First-principles data

| crystal | symmetry | functional | V/N [Å³ per atom] | experiment |
|---|---|---|---|---|
| B1 ZnO | - | MACE-MPA-0 (machine-learned potential) | 10.2 | ZnO (P63mc): volume = 11.90 Å³/atom (293 K, diffraction) |
| NbVB4 | #71 | DFT (PBEsol) | 8.5 | - |
| zabuyelite (Li2CO3) | - | DFT (PBE) | 10.1 | volume = 9.74 Å³/atom (diffraction) |
| SnPbSi4C3Ge3 | #8 | PET-OMat-S (machine-learned potential) | 17.8 | - |